LaAuO3 (Pbcm) by HSE → calculated least direct gap 3.51 eV, calculated band gap with spin-orbit coupling 3.45 eV
MgCdGe2P4 (I-4) by HSE → calculated least direct gap 2.18 eV
NaCl-type barium oxide by r²SCANh → calculated least direct gap 3.11 eV, calculated band gap with spin-orbit coupling 3.07 eV, density 6.01 g/cm³, energy above competing phases -520 meV/atom [experiment: smallest direct gap 3.98 eV (NaCl type, single crystal, 2 K, direct gap at X point), band gap 3.8 eV (cubic, 300 K), density 6.02 g/cm³ (halite type)]
WMn3O6 (R-3) by HSE → calculated least direct gap 2.75 eV, calculated band gap with spin-orbit coupling 2.67 eV
2H-tin disulfide (P-3m1) by HSE → calculated least direct gap 2.74 eV [experiment: smallest direct gap 2.88 eV (optical measurement)]
Cd3Te2S (P3m1) by HSE → calculated least direct gap 0.99 eV, density 5.42 g/cm³, energy above competing phases 47 meV/atom
Au2BaGeS4 (I222) by HSE → calculated least direct gap 1.70 eV
RbGeIO6 (P312) by HSE → calculated least direct gap 4.78 eV
Li2PbGeO4 (I-42m) by HSE → calculated least direct gap 4.34 eV, calculated band gap with spin-orbit coupling 3.36 eV, density 6.13 g/cm³, energy above competing phases 44 meV/atom
CuAu-ordered In0.5Al0.5As by HSE06+D3 → calculated least direct gap 1.74 eV, calculated band gap with spin-orbit coupling 1.62 eV, density 4.94 g/cm³, energy above competing phases 13 meV/atom
CaCd2O3 (Immm) by HSE → calculated least direct gap 2.42 eV
Hg2ZnSe2S (Cmc21) by HSE → calculated least direct gap 0.81 eV
In3CdAsTe4 (P1) by HSEsol → calculated least direct gap 1.33 eV, calculated band gap with spin-orbit coupling 1.06 eV, density 5.84 g/cm³, energy above competing phases 8 meV/atom
SbAs2S4 (P1) by HSE → calculated least direct gap 1.85 eV, calculated band gap with spin-orbit coupling 1.66 eV
Ag2InAlO4 (P-3m1) by HSE → calculated least direct gap 3.06 eV, density 6.80 g/cm³, energy above competing phases 97 meV/atom
AsTeS2 (P1) by HSE → calculated least direct gap 1.59 eV
AlGaCaSe4 (I-4) by HSE → calculated least direct gap 3.80 eV
3C-gallium phosphide by r²SCAN → calculated least direct gap 2.31 eV [experiment: smallest direct gap 2.74 eV (approximate)]
calcite-type ScBO3 (R-3c) by HSE → calculated least direct gap 6.30 eV
AlInCu2S4 (I-4) by HSE → calculated least direct gap 2.11 eV, calculated band gap with spin-orbit coupling 2.10 eV, density 4.11 g/cm³, energy above competing phases 3 meV/atom
Bi2Sr2O2S3 (C2/m) by r²SCAN → calculated least direct gap 1.89 eV, calculated band gap with spin-orbit coupling 1.32 eV
CaZnF4 (I41/a) by HSE → calculated least direct gap 7.84 eV
GaSiO3 (I41/a) by r²SCAN0 → calculated least direct gap 5.31 eV, density 3.08 g/cm³, energy above competing phases 136 meV/atom
SnPbTe2 (R-3m) by HSE → calculated least direct gap 0.72 eV, calculated band gap with spin-orbit coupling 0.13 eV